Computed values

formula; space group; case; functional; calculated band gap E_g [eV]; measured
wurtzite magnesium telluride; P6₃mc; -; LDA; 2.43; band gap 3.49 eV (β, wurtzite, direct)
(112̄0)-oriented Ga₂AlP₂Sb surface; P3m1; film thickness 8.1 Å; PBEsol; 0.93; -
PbGeSi₆C₆Sn₂; Pm; 2D slab, 2-layer slab; r²SCAN+SOC; 0.00; -
ScGa₂AlO₆; R3; -; mBJ; 5.67; -
WMo₂S₆; Cm; 2D slab, 2-layer slab; PBE; 1.26; -
(001)-oriented Hf₂Au surface; I4/mmm; film thickness 11.5 Å; PW91; 0.00; -
ordered PbS₀.₅Se₀.₅; R3m; -; HSE06@PBE; 0.47; PbS0.5Se0.5 (alloy, Fm-3m): band gap 0.33 eV (300 K)
(010)-oriented calcium difluoride surface; Pmc2₁; film thickness 16.7 Å; PBE; 5.75; bulk CaF2 (Fm-3m): band gap 12.0 eV
Ru2CoAl3; Cmmm; -; rev-vdW-DF2; 0.00; -
(110)-oriented HP3-silicon(IV) sulfide surface; -; film thickness 8.0 Å; GLLB-SC; 4.52; -
(101̄0)-oriented KAgBr₂ surface; P3̄m1; film thickness 7.3 Å; r2SCAN; 2.85; -
tungsten dioxydifluoride; Cmcm; 2D slab, layer count 1; rev-vdW-DF2; 2.40; -
GeSiO4; Cmmm; -; PBEsol; 3.05; -
Sc2Te3; R-3m; sheet, 1 layer; r²SCAN+rVV10; 0.70; -
Co₃Au; Pm3̄m; -; LDA; 0.00; -
4H-SnS2; P63mc; sheet, 5 layers; revPBE+D3(BJ); 0.85; bulk SnS2 (4-layer polytype, P63mc): band gap 2.22 eV (optical absorption)
BiSbTe₃; R3m; 2D slab, 2-layer slab; HSE06; 0.85; -
(112̄0)-oriented K₄PtNi surface; R3̄m; film thickness 8.0 Å; PBEsol; 0.00; -
MoAsF; R3m; 2D slab, 2-layer slab; HSE06; 1.49; -
H₈AsPF₂; Cm; -; LDA; 4.86; -
β-tritin tetranitride; -; -; HSE06@PBE; 1.36; Sn3N4 (γ, spinel, Fd-3m): band gap 1.55 eV
MoSiC₂; R3m; -; PBE; 0.00; -
tetragonal thallium indium selenide; -; -; HSE06@PBE; 1.21; band gap 1.22 eV (single crystal, 300 K, indirect)
(010)-oriented ordered In₀.₂Ga₀.₈As₀.₆Sb₀.₄ surface; Imm2; film thickness 8.5 Å; PBE; 0.36; -
ordered SnSe₁.₂₅S₀.₇₅; Cm; -; HSE06@PBE; 1.02; -
(110)-oriented rock salt magnesium monosulfide surface; Fm3̄m; film thickness 3.7 Å; PBEsol+D3(BJ); 2.29; -
(001)-oriented Ni₃Sn₂Bi₂ surface; C2/m; film thickness 15.6 Å; PBEsol; 0.00; -
(100)-oriented Cd₂ZnS₂Se surface; I4̄m2; film thickness 4.1 Å; r2SCAN; 2.37; -
(010)-oriented ordered Zr₀.₅Hf₀.₅Si surface; P2₁/m; film thickness 5.6 Å; PBEsol; 0.00; -
ordered Cd₀.₂₅Hg₀.₅Zn₀.₂₅S; Cm; -; HSE06@PBE; 1.22; -
ordered Mg₀.₅Zn₀.₅Te; R3m; -; PBEsol; 1.30; -
(112̄0)-oriented zinc monosulfide surface; R3m; film thickness 5.8 Å; PBE; 2.59; bulk ZnS (β, F-43m): band gap 3.6 eV (0 K)